compound  symmetry  system  method  result  measured
MoSrSe<sub>4</sub>  I4<sub>1</sub>/a, #88  -  r²SCAN  crystallographic density D<sub>x</sub> 4.597 g/cm3; average nearest-neighbor distance ⟨d<sub>NN</sub>⟩ 2.468 Å; lattice parameter along the a axis 6.614 Å; lattice parameter c 16.50 Å; Se-site bond distance averaged over the first neighbor shell 2.319 Å  -
HfTaC<sub>2</sub>  P-3m1, #164  -  PBEsol  crystallographic density D<sub>x</sub> 13.06 g/cm3; average nearest-neighbor distance ⟨d<sub>NN</sub>⟩ 2.286 Å; lattice parameter along the a axis 3.176 Å; lattice parameter c 5.580 Å; ⟨d⟩ from the Hf site to its 6 NNs 2.341 Å  Ta0.5Hf0.5C (alloy, rock salt, Fm-3m): density 13.6 g/cm³ (X-ray diffraction)
Cu2As  P4/nmm  -  PBEsol  crystallographic density D<sub>x</sub> 8.148 g/cm3; average nearest-neighbor distance ⟨d<sub>NN</sub>⟩ 2.448 Å; lattice parameter along the a axis 3.753 Å; lattice parameter c 5.846 Å; ⟨d⟩ from the As site to its 9 NNs 2.572 Å  a = 3.788, c = 5.942 Å
VZrC<sub>2</sub>  P4/mmm, #123  -  PBEsol  crystallographic density D<sub>x</sub> 6.374 g/cm3; average nearest-neighbor distance ⟨d<sub>NN</sub>⟩ 2.189 Å; lattice parameter along the a axis 3.145 Å; lattice parameter c 4.378 Å; ⟨d⟩ from the Zr site to its 6 NNs 2.212 Å  -
CaSr<sub>2</sub>NSb  P4/mmm, #123  -  PBEsol  crystallographic density D<sub>x</sub> 4.555 g/cm3; average nearest-neighbor distance ⟨d<sub>NN</sub>⟩ 2.703 Å; lattice parameter along the a axis 5.142 Å; lattice parameter c 4.841 Å; mean separation ⟨d⟩ between calcium and its 2 closest neighbors 2.421 Å; mean separation ⟨d⟩ between strontium and its 2 closest neighbors 2.571 Å  -
Mo  Im-3m  -0.8% biaxial strain in the (001) plane  PBEsol  crystallographic density D<sub>x</sub> 10.51 g/cm3; average nearest-neighbor distance ⟨d<sub>NN</sub>⟩ 2.700 Å; shortest Mo–neighbor distance in the first coordination shell 2.700 Å; maximum distance from Mo to its first-shell neighbors 2.700 Å; ε<sub>zz</sub> (z normal to the (001) plane) 0.518 %  unstrained Mo (cubic, Im-3m): density 10.2 g/cm³
K2MgZnF6  Fm-3m  -  PBEsol  crystallographic density D<sub>x</sub> 3.599 g/cm3; average nearest-neighbor distance ⟨d<sub>NN</sub>⟩ 2.162 Å; lattice parameter along the a axis 8.042 Å; mean separation ⟨d⟩ between zinc and its 6 closest neighbors 2.035 Å; mean separation ⟨d⟩ between magnesium and its 6 closest neighbors 1.986 Å  -
InAuO<sub>2</sub>  P6<sub>3</sub>/mmc, #194  -  PBEsol  crystallographic density D<sub>x</sub> 9.731 g/cm3; lattice parameter along the a axis 3.314 Å  -
NbRu2Ta  Fm-3m  -  PBEsol  crystallographic density D<sub>x</sub> 12.78 g/cm3; average nearest-neighbor distance ⟨d<sub>NN</sub>⟩ 2.718 Å; lattice parameter along the a axis 6.277 Å; ⟨d⟩ from the Ta site to its 8 NNs 2.718 Å  -
Pd<sub>2</sub>CaP<sub>2</sub>  I4/mmm, #139  -  PBEsol  crystallographic density D<sub>x</sub> 6.428 g/cm3; average nearest-neighbor distance ⟨d<sub>NN</sub>⟩ 2.467 Å; lattice parameter along the a axis 4.113 Å; lattice parameter c 9.615 Å; ⟨d⟩ from the Pd site to its 4 NNs 2.443 Å  a = 4.145 Å (ThCr2Si2 type, X-ray powder diffraction)
CdZnTe2  P3m1  -  PBEsol  crystallographic density D<sub>x</sub> 5.797 g/cm3; average nearest-neighbor distance ⟨d<sub>NN</sub>⟩ 2.679 Å; lattice parameter along the a axis 4.422 Å; lattice parameter c 7.324 Å; ⟨d⟩ from the Cd site to its 4 NNs 2.780 Å  -